First-principles data

* TiGaSi (space group Cmcm): DFT-PBEsol Debye characteristic temperature from elastic data 548.3 K
* Ti2Ta3VC4 (space group C2): PET-OMat-S (machine-learned potential) compression modulus 207 GPa
* inverse Heusler Fe2NiGa: DFT-r2SCAN volumetric mass density 8.519 g/cc, mean NN distance 2.477 Å, a-axis lattice constant 5.721 Å, average distance from the Ga site to its 8 nearest neighbors 2.477 Å [experiment: a = 5.796 Å (polycrystal, 298 K, X-ray diffraction)]
* HfTiSi (space group P4/nmm), +2.4% [110] uniaxial strain: r²SCAN+SOC volume per atom 17.3 Å3/atom
* CdAg2ZrS4 (space group I-4), on the lattice of CdAg2TiS4: DFT-HSE06 calculated electronic band gap 2.63 eV
* BSeF (space group R3m): DFT (LDA) (remark: without LO-TO splitting) highest phonon wavenumber at q = 0 (without LO–TO splitting) 1227 cm^-1
* PtPd3 (space group I4/mmm): DFT (LDA) formation enthalpy -0.02 eV atom⁻¹
* Ga3Al2Bi5 (space group I-4m2): DFT-PBEsol frequency of the lowest Γ-point optical mode (negative values denote imaginary frequencies) 29.86 cm^-1